formula; space group; case; functional; remark; result; expt.
ordered Cd0.5Hg0.5Te; P-4m2, no. 115; -; DFT (PBEsol); -; "lattice parameter a 4.610 angstrom; c-axis lattice parameter 6.505 angstrom; ρ 6.826 g/cc; average nearest-neighbor distance 2.818 angstrom"; -
WC-type MoP; -; -2.4% isotropic strain within the (0001) plane; r2SCAN meta-GGA; -; "near-Fermi-level density of states (DOS, window half-width ≈ 0.2 eV) 0.324 states/eV per atom; average vF 7.196 10⁵ m/s"; -
ordered Sn0.25Si0.75; R-3m, no. 166; -; MACE-MPA-0 (machine-learned potential); -; V/N 23.8 Å^3/atom; -
Ga2AlAs3; Cm, no. 8; -; DFT (PBE); -; "ρ 4.569 g/cc; average nearest-neighbor distance 2.483 angstrom; lattice parameter a 15.07 angstrom; lattice parameter b 4.053 angstrom; c-axis lattice parameter 9.677 angstrom; β (conventional cell) 105.8 deg"; -
Rb3Cl2Br; P-6m2, no. 187; +1.2% strain applied along the [0001] axis; DFT (PBE); -; "energy difference ΔE with respect to the unstrained lattice 0.396 meV atom⁻¹; uniaxial stress (tension positive) 0.305 GPa"; -
simple cubic Sn; -; 0.5 GPa; PET-MAD-S 1.6 (machine-learned potential); -; bulk modulus B0 46 GPa; Sn (β, I41/amd) at ambient pressure: bulk modulus 55.081 GPa (isothermal)
Ca2TiSnO6; P4/mmm, no. 123; 6 GPa; DFT (PBEsol); -; V/N 11.8 Å^3/atom; -
W2MoSi6; C222, no. 21; +1.5% biaxial strain parallel to (100), zero out-of-plane strain; PET-OMAD-S (machine-learned potential); -; "energy difference ΔE with respect to the unstrained lattice 9.441 meV atom⁻¹; average in-plane normal stress (+ tensile, − compressive) 7.278 GPa"; -
ordered Sn0.125Si0.875; P-4m2, no. 115; lattice parameters set to GeSi7 values; DFT (PBE); -; "C33 153.6 GPa; C44 64.25 GPa; ν_VRH 0.275; polycrystalline longitudinal elastic wave velocity vl 7.452 km s⁻¹; isotropic aggregate VS 4.154 km s⁻¹; Debye temperature derived from elastic moduli 500.8 K"; -
AuAg2Cu2In7; P2; -1% biaxial strain in the (001) plane; WC; -; near-Fermi-level density of states (DOS, window half-width ≈ 0.4 eV) 0.356 states/eV per atom; -
ScGaO3; P63/mmc, no. 194; -2.4% isotropic strain within the (11-20) plane; PET-OMat-S (machine-learned potential); -; V/N 11.1 Å^3/atom; -
A15 V3Ga; Pm-3n, no. 223; 4 GPa; DFT (PBEsol); -; density of states at the Fermi level 2.057 states/eV per atom; -
BAlSb2; P3m1, no. 156; -; PET-MAD-S 1.6 (machine-learned potential); -; V/N 23.5 Å^3/atom; -
In5PAs4; Cm; -; MACE-MPA-0 (machine-learned potential); without LO-TO splitting; maximum zone-center phonon frequency (no LO-TO splitting) 298 cm⁻¹; -
NbPBr; P-6m2, no. 187; -; vdW-DF-cx; doubtful; near-Fermi-level density of states (DOS, window half-width ≈ 0.2 eV) 0.426 states/eV per atom; -
In4B2NSb5; P3m1, no. 156; -; r2SCAN meta-GGA; -; computed bandgap energy 0.00 eV; -
Sn4N4Cl3Br; -; sheet; DFT (PBE); -; computed minimum direct band gap 1.597 eV; -
cubic SrVO3; -; -2.4% isotropic strain within the (110) plane; SevenNet-0 (machine-learned potential); -; V/N 11.7 Å^3/atom; unstrained SrVO3 (Pm-3m): volume 11.35 Å³/atom (diffraction)
LaTiAl2O6; I-42m, no. 121; 1.5 GPa; DFT (PBE); -; largest single-site spin moment (m_max) 0.852 Bohr magnetons; -
Ti2CO2; I-4m2, no. 119; +2.4% isotropic strain within the (110) plane; PBE+D3(BJ); -; computed bandgap energy 0.92 eV; -
LiMg2Ag; Fm-3m, no. 225; -0.75% strain applied along the [111] axis; MACE-MPA-0 (machine-learned potential); -; V/N 18.5 Å^3/atom; -
B2NSb; P-4m2; -; WC; -; "near-Fermi-level density of states (DOS, window half-width ≈ 0.2 eV) 0.354 states/eV per atom; average vF 6.454 10⁵ m/s"; -
HfZrGe2O8; I-4, no. 82; +1.5% isotropic strain within the (001) plane; DFT (PBEsol); -; V/N 10.5 Å^3/atom; -
Mg2CdZn2Te5; Imm2; -1.5% biaxial strain in the (010) plane; r2SCAN meta-GGA; -; "energy difference ΔE with respect to the unstrained lattice 3.407 meV atom⁻¹; average in-plane normal stress (+ tensile, − compressive) -1.147 GPa"; -